Simulation summary

scandium hafnium nitride (Sc2Hf3N4) (space group C2/m); linear response in r²SCAN; EPC constant λ calculated with r2SCAN: 0.50
rock-salt LaO (space group Fm-3m); linear response in r²SCAN; EPC constant λ calculated with r2SCAN: 1.09 [measured: electron–phonon coupling constant = 0.68 (polycrystal, by McMillan's formula, McMillan equation)]
Y2Pt3Ga5 (space group Cmc21); linear response in r²SCAN; EPC constant λ calculated with r2SCAN: 0.56
ThGeS (space group I4/mmm); linear response in r²SCAN; EPC constant λ calculated with r2SCAN: 0.86
lanthanum tin iodide (La4Sn2I3) (space group P-3m1); linear response in r²SCAN; EPC constant λ calculated with r2SCAN: 0.28
Ba2PdCu intermetallic (space group R3m); linear response in r²SCAN; EPC constant λ calculated with r2SCAN: 0.31
Sc8Ni2Rh intermetallic (space group C2/m); linear response in r²SCAN; EPC constant λ calculated with r2SCAN: 0.40
PtTe (space group R-3m); linear response in r²SCAN; EPC constant λ calculated with r2SCAN: 0.42
scandium zirconium nitride (Sc2ZrN3) (space group Immm); linear response in r²SCAN; EPC constant λ calculated with r2SCAN: 0.35
TiTa2Mo (space group Immm); linear response in r²SCAN; EPC constant λ calculated with r2SCAN: 0.66
hafnium titanium nitride (HfTi4N4) (space group C2/m); linear response in r²SCAN; EPC constant λ calculated with r2SCAN: 0.71
MgTi3N4 (space group Pm-3m); linear response in r²SCAN; EPC constant λ calculated with r2SCAN: 0.50